* CuNbO3 (space group C2/m), biaxially strained by -1.5% in the (100) plane: DD-RSH-CAM calculated bandgap energy 3.08 eV; vs expt.: unstrained CuNbO3 (C2/m): band gap 2.0 eV (approximate value)
* MgLaZnIn2 (space group I-4m2): HISS+SOC calculated bandgap energy 0.00 eV
* Be2SSe (space group P-4m2), -1% biaxial strain in the (100) plane: HSE calculated bandgap energy 3.36 eV
* PtSbSe (space group Pmn21): HSE calculated bandgap energy 0.00 eV
* Ba2F8Sn (space group C2/m): PBEsol+D3(BJ) calculated bandgap energy 4.40 eV
* C3Si2Sn3 (space group P3m1): GGA-PBEsol calculated bandgap energy 0.00 eV
* spinel Ga2O4Zn (space group Fd-3m): B1WC calculated bandgap energy 4.08 eV
* Mo2V3 (space group I4/mmm): HSE calculated bandgap energy 0.00 eV
* YVO4 (space group P2/c): GGA-PBEsol (remark: doubtful: it relaxed to a cell whose proportions differ from the given one's by over 8%) calculated bandgap energy 2.17 eV; vs expt.: YVO4 (I41/amd): band gap 3.8 eV
* Au (space group Fm-3m), +3% axial strain along [110] at fixed cross-section: vdW-DF3-opt2 calculated bandgap energy 0.00 eV; vs expt.: unstrained Au (Fm-3m): band gap 0 eV (a metal, no gap)
* C3GeSi4 (space group I-42m), under 2.5 GPa: GGA-PBEsol calculated bandgap energy 0.00 eV
* Lu2O7Ti2 (space group C2/m): PBEsol+DMFT calculated bandgap energy 5.25 eV
* AlZn3 (space group R-3m), biaxially strained by +1.5% in the (0001) plane: GGA-PBEsol calculated bandgap energy 0.00 eV
* AlInS3 (space group R3m): HSE06+D3(BJ) calculated bandgap energy 2.84 eV
* Nb3W5 (space group P4/mmm): SCAN+rVV10 calculated bandgap energy 0.00 eV
* B2PSb (space group R3m), +1% uniaxial strain parallel to [0001]: CAM-B3LYP calculated bandgap energy 4.08 eV
* CsNbRb2Se3Te (space group Cm): r2SCAN+D3(BJ) calculated bandgap energy 2.12 eV
* Al6AsP5 (space group P-4m2), +1.6% axial strain along [001] at fixed cross-section: HSE calculated bandgap energy 2.11 eV
* AgMgTe2 (space group Amm2): HSE (remark: doubtful: it relaxed to a cell whose proportions differ from the given one's by over 8%) calculated bandgap energy 0.00 eV
* MgTe (space group P42/mnm), under 4 GPa: evGW@r2SCAN calculated bandgap energy 1.58 eV; vs expt.: MgTe (F-43m) at ambient pressure: band gap 3.5 eV (quoted in the Experimental column of Table 1)
* CaMo2O8Sr (space group I-4): PBEsol+U calculated bandgap energy 3.82 eV
* As2BiGaIn2 (space group Cm), at the lattice parameters of In2GaAs2Sb: HISS calculated bandgap energy 0.00 eV
* CdHg2S4Zn (space group P3m1), at the lattice parameters of MgHg2ZnS4: CAM-B3LYP calculated bandgap energy 3.87 eV
* Ge3Si2 (space group R3m): HSE calculated bandgap energy 1.03 eV; vs expt.: Si0.4Ge0.6 (alloy, amorphous): optical gap 1.53 eV (film, hydrogenated (about 10 at.% H), E04 gap (absorption 10^4 cm-1), photothermal deflection spectroscopy)